- W₂MoN₃ (Amm2): MACE-MPA-0 (machine-learned potential) G_VRH 213.1 GPa, E_VRH 553.0 GPa, Poisson's ratio from the Hill-averaged bulk and shear moduli 0.297, polycrystalline longitudinal elastic wave velocity vl 7.211 km s⁻¹, speed of sound (shear waves, polycrystal) 3.872 km s⁻¹, Debye temperature from elastic wave velocities 600.6 K
- BaFe₂P₂O₈ (P-1): LDA+U calculated band-gap energy 0.29 eV [experimental value: BaFe2P2O8 (R-3): optical gap = 1.5 eV (optical spectroscopy)]
- Li₃Ni₄SbO₈ (C2/m): PBE+U largest atomic spin magnetic moment 1.770 μ_B
- AsI₃ (R-3), -0.8% [1-100] uniaxial strain: HSE06@PBE calculated band-gap energy 2.84 eV [experimental value: unstrained AsI3 (R-3): band gap = 2.08 eV (293 K, indirect, optical absorption)]
- VIr₂TaO₈ (Cmm2): LDA (remark: doubtful: it includes the strain energy of another functional's geometry) formation energy per atom -2.08 eV atom⁻¹
- B20 FeSi: HSE06 (remark: doubtful: the step to a band edge, which was taken from another method's bands, may not hold here) calculated band-gap energy 1.43 eV [experimental value: band gap = 0.06 eV (B20 cubic chiral, single crystal, electrical resistivity)]
- Co₃ZnF₈ (P2/m): HSE03 net magnetization 0.75 μB/atom
- RuO₂ (P4₂/mnm), -0.5% [001] uniaxial strain: GGA-PBEsol lattice parameter along the a axis 4.475 Å, unit-cell parameter c 3.076 Å, density ρ 7.175 g/cm³, average nearest-neighbor distance 1.934 Å, shortest O–X distance (X in the first shell) 1.934 Å, distance from O to its farthest first-shell neighbor 1.970 Å [experimental value: unstrained RuO2 (P42/mnm): a = 4.49, c = 3.106 Å, density = 7 g/cm³]
- Sb2Se2Te (R-3m), +2% biaxial strain in the (0001) plane, other dimensions held: PBE+D3(BJ) minimum optical phonon frequency ω_min at the Γ point (imaginary modes negative) 55.08 cm⁻¹
- Ni3Cu3Sn2 (Pm), -2% uniaxial strain along [100]: MACE-MPA-0 (machine-learned potential) strain-induced change in total energy 1.719 meV per atom, stress along the uniaxial loading direction (positive for tension) -1.997 GPa
- LiBSe2 (Cm): GGA-PBE (remark: doubtful: it relaxed to a cell whose proportions differ from the given one's by over 8%) electron effective mass 0.95 m_e
- SnSSe (P-3m1): r²SCAN+rVV10 cell volume per atom 24.6 Å³ per atom
- TmNiPb (Pnma): GGA-PBE lattice parameter along the a axis 7.079 Å, lattice parameter b 4.517 Å, unit-cell parameter c 7.796 Å
- HfSiO4 (P21), -3% biaxial strain in the (001) plane: GGA-PBEsol (remark: doubtful) hole effective mass (harmonic mean over directions) 3.953 m_e
- ScInN₂ (P4/mmm), -1% [001] uniaxial strain: GW (G0W0 from PBE) calculated band-gap energy 1.40 eV
- TaWMo₂S₈ (Pmm2), -1.6% [001] uniaxial strain: GFN1-xTB (tight binding) near-Fermi-level density of states (DOS, window half-width ≈ 0.4 eV) 0.308 states/eV per atom, strain-induced change in total energy 2.308 meV per atom, stress along the uniaxial loading direction (positive for tension) -2.687 GPa
- LiVO2 (P4/mmm): CHGNet 0.3.0 (machine-learned potential) (remark: not the ground state) elastic constant C44 58.79 GPa, Poisson's ratio from the Hill-averaged bulk and shear moduli 0.376
- CoPt₂Ni (Pmmm), -3% biaxial strain parallel to (001): LDA net magnetization 0.69 μB/atom
- 3R-MoS₂, external pressure of 1.5 GPa: GFN1-xTB (tight binding) (remark: doubtful: it relaxed to a cell whose proportions differ from the given one's by over 8%) minimum optical phonon frequency ω_min at the Γ point (imaginary modes negative) 243.5 cm⁻¹
- CoCu (Pmm2), -0.75% biaxial strain parallel to (001): GGA-PBEsol distance from Cu to its farthest first-shell neighbor 2.579 Å, perpendicular strain ε⊥ along the (001) normal 0.665 %
- Mo4Se5Te3 (Pm): PBE+D3(BJ) (remark: doubtful) mean high-frequency relative permittivity 15.79, mean long-wavelength refractive index 3.974
- BiCu₃S₃ (R-3), +0.8% biaxial strain parallel to (0001): GGA-PBE strain-induced change in total energy 0.829 meV per atom, average in-plane normal stress (+ tensile, − compressive) 0.872 GPa
- rock-salt CdTe: PET-OMAD-S (machine-learned potential) G_VRH 20.64 GPa, E_VRH 54.34 GPa, elastic constant C11 103.6 GPa, elastic constant C12 22.08 GPa, elastic constant C44 12.61 GPa, Poisson's ratio from the Hill-averaged bulk and shear moduli 0.316 [experimental value: CdTe (F-43m): shear modulus = 14 GPa (polycrystal, 298 K), Young's modulus = 37.3 GPa, Poisson's ratio = 0.4]
- Sn₂CSiO₈ (C2): GGA-PBE cell volume per atom 14.3 Å³ per atom